{"compound": "CoMnVS4", "space_group": "Cm", "system": "↑↑↓ spin order", "method": "DFT-PBEsol", "a-axis lattice constant [angstrom]": 11.59, "unit cell dimension b [angstrom]": 3.152, "lattice constant c [angstrom]": 5.632, "mass per unit volume [g/cm^3]": 5.219, "average distance from each atom to its closest neighbor [angstrom]": 2.238}
{"compound": "ordered Mg0.5Zn0.5Pt3", "space_group": "Fm-3m", "method": "DFT-r2SCAN", "a-axis lattice constant [angstrom]": 7.823, "mass per unit volume [g/cm^3]": 17.48, "average distance from each atom to its closest neighbor [angstrom]": 2.766, "minimum first-shell coordination distance d_min of Mg [angstrom]": 2.766, "largest Mg–ligand distance in the first coordination shell [angstrom]": 2.766}
{"compound": "Mg2Y3", "space_group": "P4/mmm", "system": "at a pressure of 6 GPa", "method": "DFT-r2SCAN", "a-axis lattice constant [angstrom]": 3.631, "lattice constant c [angstrom]": 19.49, "mass per unit volume [g/cm^3]": 4.077, "average distance from each atom to its closest neighbor [angstrom]": 3.197}
{"compound": "C14H8S6", "space_group": "P21/c", "system": "at a pressure of 2 GPa", "method": "r2SCAN+D3(BJ)", "a-axis lattice constant [angstrom]": 7.352, "unit cell dimension b [angstrom]": 5.795, "lattice constant c [angstrom]": 30.64, "mass per unit volume [g/cm^3]": 1.902, "average distance from each atom to its closest neighbor [angstrom]": 1.277, "minimum first-shell coordination distance d_min of C [angstrom]": 1.074, "measured": "C14H8S6 (P21/c): a = 7.829 Å (single crystal, 298.1 K, single-crystal X-ray diffraction, on the paper's own axes)"}
{"compound": "GaIn5P3Sb3", "space_group": "Pmm2", "method": "DFT-PBEsol", "a-axis lattice constant [angstrom]": 4.325, "unit cell dimension b [angstrom]": 13.05, "lattice constant c [angstrom]": 6.115, "mass per unit volume [g/cm^3]": 5.303, "average distance from each atom to its closest neighbor [angstrom]": 2.580}
{"compound": "MgGeSbAs", "space_group": "C2", "method": "DFT-r2SCAN", "a-axis lattice constant [angstrom]": 8.745, "unit cell dimension b [angstrom]": 11.66, "lattice constant c [angstrom]": 6.115, "mass per unit volume [g/cm^3]": 4.376, "average distance from each atom to its closest neighbor [angstrom]": 2.555}
{"compound": "Fe2Ni3Ge", "space_group": "P-3m1", "system": "at a pressure of 1.5 GPa", "method": "DFT-PBEsol", "a-axis lattice constant [angstrom]": 3.961, "lattice constant c [angstrom]": 9.828, "mass per unit volume [g/cm^3]": 8.965, "average distance from each atom to its closest neighbor [angstrom]": 2.349, "minimum first-shell coordination distance d_min of Fe [angstrom]": 2.313, "largest Fe–ligand distance in the first coordination shell [angstrom]": 2.685}
{"compound": "V2CS", "space_group": "P63/mmc", "method": "DFT-r2SCAN", "a-axis lattice constant [angstrom]": 3.128, "lattice constant c [angstrom]": 10.62, "mass per unit volume [g/cm^3]": 5.388, "average distance from each atom to its closest neighbor [angstrom]": 2.158}
{"compound": "β-dichromium nitride", "space_group": "P-31m", "method": "DFT-r2SCAN", "a-axis lattice constant [angstrom]": 4.763, "lattice constant c [angstrom]": 4.384, "mass per unit volume [g/cm^3]": 6.827, "average distance from each atom to its closest neighbor [angstrom]": 1.914, "minimum first-shell coordination distance d_min of Cr [angstrom]": 1.908, "largest Cr–ligand distance in the first coordination shell [angstrom]": 1.936, "measured": "a = 4.811, c = 4.477 Å (diffraction), density = 6.51 g/cm³ (hexagonal, theoretical density)"}
{"compound": "C4H12F4O2Se2Sn2", "space_group": "P-1", "system": "at a pressure of 1 GPa", "method": "r2SCAN+D3(BJ)", "a-axis lattice constant [angstrom]": 5.531, "unit cell dimension b [angstrom]": 7.460, "lattice constant c [angstrom]": 7.687, "mass per unit volume [g/cm^3]": 3.254, "average distance from each atom to its closest neighbor [angstrom]": 1.408, "minimum first-shell coordination distance d_min of O [angstrom]": 1.715}
{"compound": "tetrafluorobenzene (C6H2F4)", "space_group": "P21/c", "system": "at a pressure of 6 GPa", "method": "r2SCAN+D3(BJ)", "a-axis lattice constant [angstrom]": 4.154, "unit cell dimension b [angstrom]": 9.243, "lattice constant c [angstrom]": 5.593, "mass per unit volume [g/cm^3]": 2.386, "average distance from each atom to its closest neighbor [angstrom]": 1.249, "minimum first-shell coordination distance d_min of F [angstrom]": 1.337, "measured": "C6H2F4 (P21/c): a = 4.472, b = 10.285, c = 6.342 Å (single crystal, 135 K, single-crystal diffraction, on the paper's own axes)"}
{"compound": "ordered V3Al0.5Ga0.5", "space_group": "P-4m2", "method": "DFT-r2SCAN", "a-axis lattice constant [angstrom]": 4.782, "lattice constant c [angstrom]": 9.533, "mass per unit volume [g/cm^3]": 6.129, "average distance from each atom to its closest neighbor [angstrom]": 2.447}
{"compound": "Ba4Hf3S10", "space_group": "I4/mmm", "method": "DFT-r2SCAN", "a-axis lattice constant [angstrom]": 4.973, "lattice constant c [angstrom]": 35.57, "mass per unit volume [g/cm^3]": 5.306, "average distance from each atom to its closest neighbor [angstrom]": 2.677}
{"compound": "Pd2AuAgSn4", "space_group": "P-3m1", "system": "+1.5% uniaxial strain parallel to [0001]", "method": "DFT-r2SCAN", "a-axis lattice constant [angstrom]": 4.161, "lattice constant c [angstrom]": 11.48, "mass per unit volume [g/cm^3]": 9.572, "average distance from each atom to its closest neighbor [angstrom]": 2.768, "minimum first-shell coordination distance d_min of Sn [angstrom]": 2.729, "largest Sn–ligand distance in the first coordination shell [angstrom]": 2.872}
{"compound": "Cs5AuO2Te", "space_group": "P4/mmm", "system": "+0.75% uniaxial strain parallel to [001]", "method": "DFT-HSE06", "a-axis lattice constant [angstrom]": 5.988, "lattice constant c [angstrom]": 9.924, "mass per unit volume [g/cm^3]": 4.765, "average distance from each atom to its closest neighbor [angstrom]": 2.779, "minimum first-shell coordination distance d_min of Te [angstrom]": 3.998, "largest Te–ligand distance in the first coordination shell [angstrom]": 4.234}
{"compound": "CdSbO2F", "space_group": "P21/m", "method": "HSE06+D3", "a-axis lattice constant [angstrom]": 5.394, "unit cell dimension b [angstrom]": 3.930, "lattice constant c [angstrom]": 7.456, "mass per unit volume [g/cm^3]": 6.051, "average distance from each atom to its closest neighbor [angstrom]": 2.058, "lattice angle β of the conventional cell [deg]": 98.05}
{"compound": "Mg5In", "space_group": "Amm2", "method": "DFT-r2SCAN", "a-axis lattice constant [angstrom]": 5.225, "unit cell dimension b [angstrom]": 3.161, "lattice constant c [angstrom]": 16.42, "mass per unit volume [g/cm^3]": 2.893, "average distance from each atom to its closest neighbor [angstrom]": 3.150}
{"compound": "magnesium hexafluorotitanate (MgTiF6)", "space_group": "P-31c", "system": "+1.5% uniaxial strain parallel to [0001]", "method": "DFT-HSE06", "a-axis lattice constant [angstrom]": 5.007, "lattice constant c [angstrom]": 9.339, "mass per unit volume [g/cm^3]": 3.049, "average distance from each atom to its closest neighbor [angstrom]": 1.888, "minimum first-shell coordination distance d_min of Mg [angstrom]": 2.005, "largest Mg–ligand distance in the first coordination shell [angstrom]": 2.005}
{"compound": "C4H4GaI3N2", "space_group": "P-1", "system": "at a pressure of 2 GPa", "method": "r2SCAN+D3(BJ)", "a-axis lattice constant [angstrom]": 6.869, "unit cell dimension b [angstrom]": 8.960, "lattice constant c [angstrom]": 9.000, "mass per unit volume [g/cm^3]": 3.695, "average distance from each atom to its closest neighbor [angstrom]": 1.489, "minimum first-shell coordination distance d_min of N [angstrom]": 1.330, "measured": "C4H4GaI3N2 (P-1): a = 7.149, b = 9.399, c = 9.517 Å (single crystal, 123 K, single-crystal X-ray diffraction, on the paper's own axes)"}
{"compound": "Fe3NiSi4", "space_group": "R3", "system": "at a pressure of 7.5 GPa", "method": "DFT-PBEsol", "a-axis lattice constant [angstrom]": 6.165, "lattice constant c [angstrom]": 7.636, "mass per unit volume [g/cm^3]": 6.711, "average distance from each atom to its closest neighbor [angstrom]": 2.261, "minimum first-shell coordination distance d_min of Fe [angstrom]": 2.249, "largest Fe–ligand distance in the first coordination shell [angstrom]": 2.712}
{"compound": "zinc antimonate (ZnSb2O6)", "space_group": "C2/m", "system": "at a pressure of 20 GPa", "method": "DFT-HSE06", "a-axis lattice constant [angstrom]": 9.550, "unit cell dimension b [angstrom]": 3.686, "lattice constant c [angstrom]": 6.118, "mass per unit volume [g/cm^3]": 6.963, "average distance from each atom to its closest neighbor [angstrom]": 1.877, "minimum first-shell coordination distance d_min of Zn [angstrom]": 1.874, "measured": "ZnSb2O6 (tetragonal, C4 type, P42/mnm) at ambient pressure: density = 6.75 g/cm³"}
{"compound": "CCl3F3Si", "space_group": "C2/m", "system": "at a pressure of 1.5 GPa", "method": "HSE06+D3", "a-axis lattice constant [angstrom]": 11.44, "unit cell dimension b [angstrom]": 8.931, "lattice constant c [angstrom]": 5.967, "mass per unit volume [g/cm^3]": 2.219, "average distance from each atom to its closest neighbor [angstrom]": 1.664, "minimum first-shell coordination distance d_min of Cl [angstrom]": 2.000, "measured": "CCl3F3Si (C2/m): a = 11.644, b = 9.383, c = 6.227 Å (single crystal, single-crystal X-ray diffraction, on the paper's own axes)"}
{"compound": "Ti2SnN", "space_group": "P63/mmc", "system": "-1% equibiaxial strain in (0001)", "method": "DFT-r2SCAN", "a-axis lattice constant [angstrom]": 3.126, "lattice constant c [angstrom]": 13.59, "mass per unit volume [g/cm^3]": 6.596, "average distance from each atom to its closest neighbor [angstrom]": 2.316, "minimum first-shell coordination distance d_min of N [angstrom]": 2.114, "largest N–ligand distance in the first coordination shell [angstrom]": 2.114}
{"compound": "V4N", "space_group": "Pm-3m", "method": "DFT-r2SCAN", "a-axis lattice constant [angstrom]": 3.909, "mass per unit volume [g/cm^3]": 6.055, "average distance from each atom to its closest neighbor [angstrom]": 2.116, "minimum first-shell coordination distance d_min of V [angstrom]": 1.954, "largest V–ligand distance in the first coordination shell [angstrom]": 2.764}
{"compound": "MnFe2CoNi", "space_group": "Fmm2", "method": "DFT-PBEsol", "a-axis lattice constant [angstrom]": 2.836, "unit cell dimension b [angstrom]": 3.863, "lattice constant c [angstrom]": 19.49, "mass per unit volume [g/cm^3]": 8.841, "average distance from each atom to its closest neighbor [angstrom]": 2.396, "minimum first-shell coordination distance d_min of Fe [angstrom]": 2.396}
{"compound": "RuAl2", "space_group": "I4/mmm", "system": "+1% uniaxial strain parallel to [110]", "method": "DFT-r2SCAN", "a-axis lattice constant [angstrom]": 3.136, "lattice constant c [angstrom]": 8.409, "mass per unit volume [g/cm^3]": 6.227, "average distance from each atom to its closest neighbor [angstrom]": 2.581, "minimum first-shell coordination distance d_min of Ru [angstrom]": 2.581, "largest Ru–ligand distance in the first coordination shell [angstrom]": 3.136, "measured": "unstrained RuAl2 (Fddd): density = 6.206 g/cm³ (X-ray)"}
{"compound": "TiAlCr2N4", "space_group": "Pmm2", "system": "at a pressure of 4.5 GPa", "method": "DFT-r2SCAN", "a-axis lattice constant [angstrom]": 2.933, "unit cell dimension b [angstrom]": 4.142, "lattice constant c [angstrom]": 5.818, "mass per unit volume [g/cm^3]": 5.517, "average distance from each atom to its closest neighbor [angstrom]": 2.041, "mean distance d_avg of the 6 nearest atoms from the Al site [angstrom]": 2.040}
{"compound": "Li4CrFe3O8", "space_group": "P2/m", "system": "-0.8% equibiaxial strain in (001)", "method": "DFT-r2SCAN", "a-axis lattice constant [angstrom]": 5.044, "unit cell dimension b [angstrom]": 5.824, "lattice constant c [angstrom]": 5.114, "mass per unit volume [g/cm^3]": 4.393, "average distance from each atom to its closest neighbor [angstrom]": 2.037, "minimum first-shell coordination distance d_min of Li [angstrom]": 2.109}
{"compound": "LaAlP2O6", "space_group": "R-3m", "system": "at 10 GPa", "method": "DFT-HSE06", "a-axis lattice constant [angstrom]": 4.986, "lattice constant c [angstrom]": 15.01, "mass per unit volume [g/cm^3]": 4.993, "average distance from each atom to its closest neighbor [angstrom]": 1.727, "minimum first-shell coordination distance d_min of Al [angstrom]": 1.875, "largest Al–ligand distance in the first coordination shell [angstrom]": 1.875}
{"compound": "Ba2Y2Ge2O", "space_group": "I4/mmm", "method": "DFT-r2SCAN", "a-axis lattice constant [angstrom]": 4.700, "lattice constant c [angstrom]": 17.47, "mass per unit volume [g/cm^3]": 5.282, "average distance from each atom to its closest neighbor [angstrom]": 2.763}
{"compound": "C2HCl5", "space_group": "Pnma", "system": "at a pressure of 1.5 GPa", "method": "HSE06+D3", "a-axis lattice constant [angstrom]": 10.29, "unit cell dimension b [angstrom]": 10.26, "lattice constant c [angstrom]": 5.955, "mass per unit volume [g/cm^3]": 2.136, "average distance from each atom to its closest neighbor [angstrom]": 1.559, "minimum first-shell coordination distance d_min of C [angstrom]": 1.089}
{"compound": "SrZnBiH", "space_group": "P3m1", "method": "DFT-PBEsol", "a-axis lattice constant [angstrom]": 4.494, "lattice constant c [angstrom]": 4.973, "mass per unit volume [g/cm^3]": 6.931, "average distance from each atom to its closest neighbor [angstrom]": 2.175}